First-principles data

When a (010) thin film of SrWO4 (strontium tungsten oxide) (around 12 Å in thickness, indices relative to the ordered structure's axes, outermost O exchanged for S) is calculated with LDA, the electron affinity is 4.66 eV.
When Sn_Sb in SrBeSbH [P3m1, trigonal] (1/9 substitution) is calculated with HSE06 (remark: doubtful: it includes the strain energy of another functional's geometry), the substitution energy is 1.81 eV.
When the Ni2AgIn(10-10) surface [P-3m1, trigonal] (thickness t = 10.2 Å) is calculated with r²SCAN, the surface energy per unit area is 1.36 J/m2.
When Al substituting for Ni in Ta5Ni4P4 [P-1] (1 in 8) is calculated with PBEsol, the substitution energy is 0.96 eV.
We ran r²SCAN on Al8P7As [Amm2, orthorhombic] and found that its a is 3.893 angstrom, its unit cell dimension b is 7.786 angstrom and its lattice parameter c is 21.99 angstrom.
We ran SevenNet-0 (machine-learned potential) on Y2TaNbO8 [C2, monoclinic] and found that its compression modulus is 138 GPa.
When Zr4Pd3PtIn8 [I4/mmm, tetragonal] is calculated with PBEsol, the ΔH_f is -0.47 eV atom⁻¹.
We ran HSE06 on the (001) surface of CdZrF6 [Fm-3m] (4.2 Å film) and found that its calculated minimum direct energy gap is 6.586 eV.
When ScHfCo2 [P4/mmm] is calculated with PET-OMat-S (machine-learned potential), the compression modulus is 125 GPa.
We ran HSE12 on the (010) surface of Ga2AlAsSe3 [Cm] (7.7 Å film) (remark: doubtful: the cells may differ in a second way, such as a distortion that only some of them made, so their differences needn't come from the stated change) and found that its calculated minimum direct energy gap is 2.907 eV.
We ran r²SCAN+rVV10 on the (110) surface of CsInBr3 [Fm-3m] (12.1 Å film) and found that its calculated band-gap energy is 0.62 eV.
When Ag_Ga in L12 Fe3Ga (1/8 substitution) is calculated with r²SCAN, the a is 3.658 angstrom, the average bond length at the dopant site (12 nearest neighbors) is 2.632 angstrom and the change in average atomic volume is 1.401 %.
When neutral V_Al in HfAuAl [P-6m2, hexagonal] (36-atom simulation cell, with respect to the elemental phases) is calculated with r²SCAN, the E_f is 2.55 eV.
We ran HSE06 on the (100) surface of CaNiO3 [I4/mcm] (7.6 Å film) and found that its total magnetic moment per atom is 0.27 μB per atom.
When the (100) surface of Ca3N2 [C2/m] (19.4 Å film) is calculated with HSE06, the calculated minimum direct energy gap is 1.347 eV. Experimentally, bulk Ca3N2 (α, anti-bixbyite, Ia-3) has a band gap of 1.55 eV.
When Co2Pt4CuAl [Cm, monoclinic] is calculated with PBEsol, the ΔH_f is -0.22 eV atom⁻¹.
When the ZrPtGa2(001) surface [Pnma, orthorhombic] (thickness t = 9.8 Å) is calculated with MACE-MPA-0 (machine-learned potential), the surface energy per unit area is 1.57 J/m2.
When Li_Pt in K3PtH5 [P4/mbm, tetragonal] (1/4 substitution) is calculated with HSE06, the calculated largest E_g near the Fermi energy is 2.328 eV, the calculated occupied-unoccupied gap is 1.417 eV, the net spin magnetic moment per cell is 1 μB and the largest single-site spin moment (m_max) is 0.108 μB.
We ran PBEsol on Ba2SrV2O8 [R-3m, rhombohedral] and found that its m_e* is 1.86 m0.
When Zr10FeSb5 [C2, monoclinic] is calculated with PBEsol+DMFT, the largest long-lived d-shell local moment in the paramagnetic state is 1.212 μB and the max. instantaneous d moment is 2.137 μB.
When the (110) surface of In2SnS [I-42d] (6.6 Å film) is calculated with HSE03+SOC, the electron affinity is 4.02 eV.
When tI32-BaGe3 is calculated with r²SCAN, the elastic stiffness c33 is 110.7 GPa, the elastic stiffness c44 is 34.48 GPa, the Poisson's ratio (Voigt–Reuss–Hill average) is 0.227, the longitudinal wave velocity of the polycrystalline aggregate is 3.947 km s⁻¹, the v_t (polycrystal) is 2.346 km s⁻¹ and the Debye temperature from elastic constants is 266.2 K. As measured, it has a Debye temperature of 266 K (polycrystal, calorimetric, normal-state heat capacity).
We ran r²SCAN on Nb_Zr in ZrNiGa [P-62m, hexagonal] (1/9 substitution) and found that its a is 6.810 angstrom, its lattice parameter c is 3.450 angstrom, its average bond length at the dopant site (11 nearest neighbors) is 2.761 angstrom and its change in average atomic volume is -0.951 %.
We ran MACE-MPA-0 (machine-learned potential) on Bi substituting for Pd (4-fold site) in Co3Pd2CuSe8 [R3m] (1 in 4) and found that its substitution energy is 0.88 eV.